Bi₃AgS₅ in C2/m, no. 12
functional: HSE06
calculated least direct gap: 1.16 eV
calculated band gap with spin-orbit coupling: 0.64 eV
calculated least direct gap with spin-orbit coupling: 0.66 eV
experiment: band gap = 0.6 eV (polycrystal, 295 K, diffuse reflectance absorption edge)